[DFT-HSE06] InGaBAs3 in Imm2, substitutional C on the As site (C_As) (next to 2 B), 1 of 15 replaced: theoretical widest gap near the Fermi level = 0.323 eV, theoretical gap between filled and empty levels = 0.000 eV
[LC-ωPBE] Mg3Zn3S2Te4 in P1, Cu substituting for Mg (next to 2 S and 2 Te), 1 in 9 (remark: doubtful): theoretical widest gap near the Fermi level = 5.023 eV, theoretical gap between filled and empty levels = 5.023 eV
[DFT-PBEsol] TiFe2In in P4/mmm: volume = 13.5 Å³ per atom
[MACE-MPA-0 (machine-learned potential)] ScAsTe in Pnma: formation energy = -0.96 eV per atom
[DFT-PBEsol] Sc3Hf2ZrRu3Ir3 in Imm2: formation energy = -0.86 eV per atom
[DFT-HSE06] TlFeBr3 in Pnma, (001) facet, t_film = 22.6 Å: electron affinity = 3.24 eV
[PBEsol+DMFT] Cu2Al2S3Se in C2, substitutional Mn on the Cu site (Mn_Cu), 1 of 8 replaced: largest lasting moment of a d shell in the paramagnet = 3.810 μB, largest instantaneous moment of a d shell = 3.857 μB
[DFT-r2SCAN] BaMg2Au in Cmcm: lattice constant a = 4.506 Å, lattice constant b = 11.99 Å, lattice constant c = 8.434 Å, density = 5.583 g/cm³, mean distance to the nearest neighbour = 2.958 Å, shortest distance between two atoms = 2.838 Å [expt.: a = 4.503, b = 11.839, c = 8.388 Å (single crystal, single-crystal X-ray diffraction, on the paper's own axes)]
[DFT (LDA)] YCoGa5 in P4/mmm: density of states within about 0.4 eV of the Fermi level = 0.343 states/eV per atom
[DFT-PBEsol] MgZnGeO4 in Imma: bulk modulus = 178 GPa
[MACE-MPA-0 (machine-learned potential)] V8AlGe2 in C2/m: formation energy = -0.22 eV per atom
[vdW-DF-C09] LuB2C in Pbam (remark: doubtful: it includes the strain energy of another functional's geometry): formation energy = -0.65 eV per atom
[DFT-HSE06] Ti3TaAl2C2 in P3m1 (remark: doubtful: it includes the strain energy of another functional's geometry): formation energy = -0.83 eV per atom
[HSE12s] Ba3In2O6 in I4/mmm, substitutional Sr on the Ba site (Sr_Ba) (22-fold site), 1 of 9 replaced: theoretical widest gap near the Fermi level = 2.315 eV, theoretical gap between filled and empty levels = 2.315 eV [expt.: undoped Ba3In2O6 (tetragonal, I4/mmm): band gap = 2.8 eV (powder)]
[PET-OMat-S (machine-learned potential)] ordered AlP0.5As0.5 in P-6m2, substitutional Si on the As site (Si_As), 1 of 9 replaced: substitution energy = 1.21 eV
[r2SCAN0] In4P3As in P3m1: theoretical widest gap near the Fermi level = 1.949 eV, theoretical gap between filled and empty levels = 1.949 eV